DFT results

Compound & Symmetry & System & Functional & Remark & Result & expt. \\
\hline
cubic CuAl & Pm$\bar{3}$m, cubic & - & DFT (PBEsol) & - & density 5.811 g/cm³; mean distance to the nearest neighbour 2.561 Å; lattice constant a 2.957 Å; mean distance from the Cu site to its 8 nearest neighbours 2.561 Å & CuAl (body-centered orthorhombic): density = 5.13 g/cm³ \\
tetragonal RuCoGa$_2$ & P4/mmm, tetragonal & - & DFT (PBEsol) & - & elastic Debye temperature 449.4 K & - \\
tetragonal BeO & P4$_2$/mnm, tetragonal & - & HSE06@PBE & - & computed band gap 9.13 eV & BeO (adamantine): band gap = 10.5 eV (300 K) \\
tetragonal ordered Sc$_{0.5}$In$_{0.5}$N & P$\bar{4}$m2, tetragonal & -0.5% biaxial strain in the (001) plane & DFT (PBE) & - & volume 15.3 Å³ per atom & - \\
trigonal GaBP$_2$ & P3m1, trigonal & - & PBEsol+D3 & without LO-TO splitting & highest zone-center phonon frequency 713 cm⁻¹ & - \\
half-Heusler TiCoSb & F-43m & +1.2% biaxial strain in the (001) plane & DFT (PBEsol) & - & hole mass (harmonic mean over directions) 0.757 m_e; energy relative to the unstrained cell 4.320 meV/atom; mean in-plane stress, positive in tension 3.656 GPa & unstrained TiCoSb (half-Heusler C1b, F-43m): hole mass = 1.9 m_e (single crystal, heavy holes, ARPES) \\
chalcopyrite Ga2PAs & I-42d & - & DFT (PBEsol) & - & lattice constant a 5.547 Å; lattice constant c 11.08 Å; density 4.778 g/cm³; mean distance to the nearest neighbour 2.381 Å & - \\
ZnGa$_2$O$_4$ spinel & - & - & PET-OMAD-S (machine-learned potential) & - & mean lattice thermal conductivity at 300 K 20.61 W/(m K); mean lattice thermal conductivity at 300 K with a single isotope of each element 20.95 W/(m K) & thermal conductivity = 22.1 W/(m K) (spinel, single crystal, 298 K) \\
CsCl-type YZn & - & +2% biaxial strain in the (001) plane & DFT (r2SCAN) & - & volume 23.2 Å³ per atom & unstrained YZn (Pm-3m): volume = 22.56 Å³/atom (diffraction) \\
rhombohedral PtSnO$_2$ & R$\bar{3}$m, rhombohedral & on the lattice of PtCoO2 & DFT (PBEsol) & doubtful & mean Fermi velocity 5.364 10⁵ m/s & - \\
wurtzite AlN & P6$_3$mc, hexagonal & -1.5% uniaxial strain along [1-100] & DFT (PBEsol) & - & lattice constant a 3.083 Å; lattice constant c 4.998 Å; density 3.277 g/cm³; mean distance to the nearest neighbour 1.882 Å; shortest distance from Al to its first shell of neighbours 1.882 Å; longest distance from Al to its first shell of neighbours 1.902 Å & unstrained AlN (hexagonal, P63mc): density = 3.26 g/cm³ (theoretical); unstrained AlN (wurtzite, P63mc): a = 3.112 Å (300 K) \\
antifluorite Li$_2$Te & Fm$\bar{3}$m, cubic & +1.2% uniaxial strain along [111] & PBE+D3 & doubtful & volume 17.1 Å³ per atom & unstrained Li2Te (Fm-3m): volume = 22.93 Å³/atom (diffraction) \\
hexagonal TiRhAl$_2$ & P$\bar{6}$m2, hexagonal & - & DFT (r2SCAN) & - & elastic constant C13 108.2 GPa; elastic constant C33 265.5 GPa; elastic constant C44 103.2 GPa; Drude plasma energy (mean over directions) 4.722 eV; Drude plasma energy (in the basal plane) 5.217 eV; Drude plasma energy (along c) 3.529 eV & - \\
B1 CsF & - & - & GLLB-SC & - & hole mass (harmonic mean over directions) 1.965 m_e & - \\
trigonal Ag$_2$CuRu & P3m1, trigonal & - & DFT (PBEsol) & - & formation energy 0.29 eV per atom & - \\
zincite (ZnO) & - & - & HSE06+D3(BJ) & - & computed band gap 2.51 eV & band gap = 3.35 eV (300 K) \\